Calculated properties

crystal & space group & case & method & remark & result & experiment \\
\hline
Zr2AlC MAX phase & P63/mmc & -3% biaxial strain in the (0001) plane, other dimensions held & LDA & - & calculated band gap 0.00 eV & - \\
PbO & No. 31 & +1.6% biaxial strain in the (010) plane & PBE0@PBE & doubtful: the step to a band edge, which was taken from another method's bands, may not hold here & calculated band gap 3.31 eV & unstrained PbO (tetragonal, P4/nmm): band gap = 1.9 eV (indirect) \\
B2 PtTi & No. 221 & - & PBE & - & density of states within about 0.2 eV of the Fermi level 1.465 states/eV per atom; mean Fermi velocity 3.782 10⁵ m/s & - \\
NbFeSe$_4$ & No. 10 & - & rev-vdW-DF2 & - & density 6.330 g/cm³; mean distance to the nearest neighbour 2.460 Å; lattice constant a 5.730 Å; lattice constant b 3.427 Å; lattice constant c 6.209 Å; β of the conventional cell 90.96 ° & - \\
In$_2$Sr$_2$O$_5$ & No. 46 & on the lattice of Ba2In2O5 & PBEsol & - & mean electron mass 0.25 m_e & - \\
Ta$_2$ScLuO$_8$ & No. 3 & - & SevenNet-0 (machine-learned potential) & - & lowest optical phonon at the zone centre (negative if imaginary) 91.90 cm⁻¹ & - \\
Hf3Si3N8 & C2 & - & MACE-MPA-0+D3(BJ) (machine-learned potential) & without LO-TO splitting & top optical phonon 878 cm-1 & - \\
SnNi$_2$Sc$_2$ & No. 127 & - & PBE & - & lattice constant a 7.125 Å; lattice constant c 3.366 Å & a = 7.093, c = 3.38 Å (diffraction) \\
L12 Ni3Mn & Pm-3m & - & PBEsol & - & lowest optical phonon at the zone centre (negative if imaginary) 221.1 cm⁻¹ & - \\
NiP & No. 194 & on the lattice of NiAs & AM05 & without LO-TO splitting & top optical phonon 301 cm-1 & - \\
CdTe & No. 194 & on the lattice of MnTe & PBE & - & mean Fermi velocity 4.927 10⁵ m/s & - \\
RuTaCN & No. 25 & at 4 GPa & r2SCAN & - & density of states within about 0.2 eV of the Fermi level 0.343 states/eV per atom; mean Fermi velocity 2.817 10⁵ m/s & - \\